DFT results

Compound & Space group & System & Functional & Remark & Calculated bandgap energy [eV] & measured \\
\hline
tetragonal ordered Hf$_{0.5}$Zr$_{1.5}$Hg & P4mm & - & HISS & - & 0.0 & - \\
Hg7Se4Te3 & R3m & on the lattice of Pb7Se4Te3 & HSE06 hybrid DFT & - & 0.0 & - \\
cubic KAg$_3$ZrSe$_4$ & P-43m & uniaxially strained by +1.6% along [110] & GGA-PBEsol & - & 1.1 & - \\
monoclinic B$_4$N$_3$P & Cm & - & HSE06 hybrid DFT & - & 1.9 & - \\
monoclinic InB$_3$P$_4$ & Cm & - & HSE06 hybrid DFT & doubtful & 0.5 & - \\
cubic MgO$_2$ & - & (001) plane strained biaxially by -1% & optB88-vdW & - & 3.8 & MgO2 (Pa-3): optical gap = 4.41 eV (nanostructure, UV-Vis absorption) \\
kesterite BeCu$_2$SnSe$_4$ & - & - & GGA-PBEsol & - & 0.1 & - \\
monoclinic ordered In$_{0.2}$Al$_{0.8}$As$_{0.4}$Sb$_{0.6}$ & Cm & uniaxially strained by -1% along [010] & rev-vdW-DF2 & - & 0.7 & - \\
Na2LaBiS4 & P2/m & +0.5% uniaxial strain along [100] & DD-r2SCANH & - & 3.0 & - \\
C54 TiSi2 & Fddd & +2% biaxial strain in the (010) plane, other dimensions held & r2SCAN meta-GGA & - & 0.0 & unstrained TiSi2 (face-centred orthorhombic, Fddd): band gap = 0 eV (a metal, no gap) \\
tetragonal ScTaP & P4/nmm & - & HSEsol+SOC & - & 0.0 & - \\
trigonal Hf$_2$SnS$_2$Se$_4$ & P3m1 & (0001) plane strained biaxially by -3% & HISS & - & 0.9 & - \\